First-principles data

Compound & Symmetry & Case & experiment & Theory & Remark & Result \\
\hline
MgMn3SeSTe2 & Pm & - & - & DFT (PBEsol) & not the ground state & wavenumber of the lowest-lying optical phonon at the Brillouin zone centre (negative if imaginary) 31.86 cm⁻¹ \\
AuSnSb & P3m1 & at 1.5 GPa & - & r2SCAN meta-GGA & without LO-TO splitting & maximum zone-center phonon frequency (no LO-TO splitting) 129 cm⁻¹ \\
CoSi (cobalt monosilicide) & #71 & in the RuSi lattice & - & MACE-MPA-0 (machine-learned potential) & - & wavenumber of the lowest-lying optical phonon at the Brillouin zone centre (negative if imaginary) 98.64 cm⁻¹ \\
Fr₂I₅Li₃ & #12 & - & - & r2SCAN meta-GGA & - & mean atomic volume 40.7 Å3/atom \\
GaInNa₂Se₄ & #82 & - & - & DFT (PBEsol) & - & electron effective mass m* 0.20 mₑ \\
FeNi₃ & #123 & - & FeNi3 (Pm-3m): volume 11.14 Å³/atom (diffraction) & r2SCAN-L & not the ground state & mean atomic volume 10.9 Å3/atom \\
KAgSbCl6 & C2 & - & - & MS1 & doubtful: it includes the strain energy of another functional's geometry & heat of formation -0.97 eV per atom \\
AlAu₂GaO₄ & #51 & - & - & r2SCAN meta-GGA & - & electron effective mass m* 0.47 mₑ \\